Computed values

crystal  space group  system  experiment  theory  remark  result
Hf2ZrWNi2Si6  Cm, #8  -  -  DFT (PBEsol)  -  V/N 15.1 Å3/atom
HfNi2Si2  I4/mmm, #139  -  -  DFT (PBEsol)  -  N(E) within ~0.2 eV of EF 0.522 states/eV per atom
Co2B  I4/mcm, #140  -  volume = 8.85 Å³/atom (diffraction)  DFT (PBEsol)  -  V/N 8.4 Å3/atom
Ga4SnSb2Te  Fmm2, #42  -  -  DFT-LDA  doubtful: it includes the strain energy of another functional's geometry  enthalpy of formation -0.12 eV/atom
CuSnBi  R-3m, #166  -  -  DFT (r2SCAN)  doubtful  N(E) within ~0.2 eV of EF 0.361 states/eV per atom
TiFe6Ge6  Immm, #71  -  -  MACE-MPA-0 (machine-learned potential)  -  softest optical mode frequency at q = 0 (negative if unstable) 91.57 cm-1
Ca2Au5Al2  P4/mmm, #123  +1% biaxial strain in the (100) plane  -  hybrid DFT (HSE06)  -  calculated bandgap 0.00 eV
wolframite-type MnMoO4  -  -2.25% biaxial strain in the (001) plane  unstrained MnMoO4 (C2/m): volume = 14.23 Å³/atom (diffraction)  DFT (PBEsol)  -  V/N 10.6 Å3/atom
Zr2Ta2NbRu  C2/m, #12  -  -  DFT (PBEsol)  -  V/N 18.8 Å3/atom
Mn2CoSi3  Cmmm, #65  +4.5% uniaxial strain along [100], other dimensions held  -  DFT (r2SCAN)  -  magnetic moment 0.00 Bohr magnetons per atom
Y3PtCd2  P-3m1, #164  -  -  LAK  -  N(E) within ~0.2 eV of EF 0.563 states/eV per atom
Ca2MgO3  P-3m1  -  -  DFT (PBEsol)  -  hole conductivity effective mass (directional harmonic mean) 0.879 m_e; polycrystalline shear modulus in the Voigt-Reuss-Hill approximation 80.93 GPa; VRH Young's modulus 199.9 GPa; elastic stiffness coefficient c11 225.5 GPa; elastic stiffness coefficient c12 79.51 GPa